First-principles data

Calculations on ordered Cd0.2Hg0.8Te (I-4) with DFT-r2SCAN (remark: without LO-TO splitting) yield a top optical phonon of 145 cm⁻¹. In experiments on Cd0.2Hg0.8Te (alloy, F-43m), the highest zone-centre phonon is 151.5 cm⁻¹ (film, 300 K, far-infrared reflectivity).

Calculations on PtNiCuAl3 (P4mm) with DFT-r2SCAN yield a volume of 13.0 Å³ per atom.

With DFT-HSE06, we obtain for FePt2Ni (P4/mmm) (-2.25% uniaxial deformation along [001], cell otherwise fixed) a theoretical band gap of 0.00 eV.

With DFT-PBEsol, we obtain for Cd4Al3GaAs4O4 (P1) (remark: doubtful: the gap is so narrow that the bands may be inverted) a mean electron mass of 0.07 electron masses.